DFT results

PBEsol run on Ti₂CoCu (#123) finished: cell volume per atom = 13.2 A^3/atom
PBE run on Ba₂ScVN₄ (#99), -2.4% biaxial strain in the (100) plane finished: cell volume per atom = 16.2 A^3/atom
PBEsol run on Cd2Zn2S3Se (P3m1), +1.5% biaxial strain in the (0001) plane finished: cell volume per atom = 23.1 A^3/atom
LDA run on HgSnSe₃ (#156), +3.6% uniaxial strain along [11-20] finished: cell volume per atom = 23.9 A^3/atom
SevenNet-l3i5 (machine-learned potential) run on TiSnS₄ (#74), at 1 GPa finished: cell volume per atom = 22.0 A^3/atom
revPBE run on LiZnP (F-43m) finished: cell volume per atom = 16.3 A^3/atom [measured: volume 16.08 Å³/atom (diffraction)]
PBEsol run on cubic Laves phase Au₂Pb, -0.8% biaxial strain in the (001) plane (remark: doubtful: the k-mesh, or the interpolation on it, may be too coarse) finished: cell volume per atom = 20.8 A^3/atom [measured: unstrained Au2Pb (Fd-3m): volume 20.75 Å³/atom (diffraction)]
r²SCAN+D3(BJ) run on Hg2TeO3 (Pma2) finished: cell volume per atom = 19.7 A^3/atom [measured: volume 19.69 Å³/atom (diffraction)]
LDA run on SnS₂ (#87), +1.5% uniaxial strain along [001] finished: cell volume per atom = 26.6 A^3/atom
r2SCAN run on InNaO (#111) finished: cell volume per atom = 21.4 A^3/atom
PET-OMAD-S (machine-learned potential) run on LuPtBi (P-43m) finished: cell volume per atom = 24.9 A^3/atom
PET-OMAD-S (machine-learned potential) run on BaBPF₁₀ (#189) finished: cell volume per atom = 14.9 A^3/atom
PBEsol run on CrVO4-type PVO₄, -1.5% biaxial strain in the (001) plane finished: cell volume per atom = 10.5 A^3/atom [measured: unstrained PVO4 (Cmcm): volume 10.65 Å³/atom (diffraction)]
SCAN run on Ag (Fm-3m) finished: cell volume per atom = 16.9 A^3/atom [measured: volume 16.87 Å³/atom (diffraction)]
r²SCAN+rVV10 run on TiN finished: cell volume per atom = 9.5 A^3/atom [measured: volume 9.51 Å³/atom (diffraction)]
PBE run on YPt₂Ga₂ (#139), -1.5% biaxial strain in the (110) plane finished: cell volume per atom = 18.5 A^3/atom
PBEsol run on SnCdS₂ (#166) finished: cell volume per atom = 21.8 A^3/atom
PET-OMat-S+D3(BJ) (machine-learned potential) run on BrF₃ (#36), +3% uniaxial strain along [001] (remark: doubtful: it relaxed to a cell whose proportions differ from the given one's by over 8%) finished: cell volume per atom = 16.7 A^3/atom [measured: unstrained BrF3 (Cmc21): volume 16.07 Å³/atom (diffraction)]
PBEsol run on YbPbTe₂ (#166) finished: cell volume per atom = 32.1 A^3/atom
PBEsol run on AgCu2Al3 (Fmm2) finished: cell volume per atom = 14.7 A^3/atom
PBE run on Zn2SSe (P63mc), +1% biaxial strain in the (0001) plane finished: cell volume per atom = 22.2 A^3/atom
PBEsol run on YScFe₄ (#216), -1% biaxial strain in the (001) plane finished: cell volume per atom = 14.1 A^3/atom
r2SCAN run on CdNaO₂ (#123) finished: cell volume per atom = 12.1 A^3/atom
PBEsol run on Ge₃Si₃N₈ (#44), -2% biaxial strain in the (001) plane finished: cell volume per atom = 9.0 A^3/atom
LDA run on Cu₂O (#224) finished: cell volume per atom = 12.2 A^3/atom [measured: volume 12.97 Å³/atom (diffraction)]
MACE-MPA-0 (machine-learned potential) run on Ag₂PdPbO₄ (#119) finished: cell volume per atom = 14.2 A^3/atom
r²SCAN+D3(BJ) run on AlB3N2P2 (P3m1), +1.2% biaxial strain in the (0001) plane finished: cell volume per atom = 11.1 A^3/atom
LDA run on Mg₂CdZn₂O₅ (#160), +1.5% biaxial strain in the (10-10) plane finished: cell volume per atom = 12.5 A^3/atom
MACE-MPA-0 (machine-learned potential) run on SbAlP₂ (#160) finished: cell volume per atom = 26.1 A^3/atom
PET-MAD-S 1.6 (machine-learned potential) run on farringtonite Mg3P2O8 (P21/c) finished: cell volume per atom = 12.2 A^3/atom [measured: volume 10.99 Å³/atom (diffraction)]
BLYP run on Na₄Br₃Cl (#221), at 0.5 GPa finished: cell volume per atom = 27.1 A^3/atom
PBEsol run on Nb₃AsP₂ (#8), -1% biaxial strain in the (010) plane finished: cell volume per atom = 15.9 A^3/atom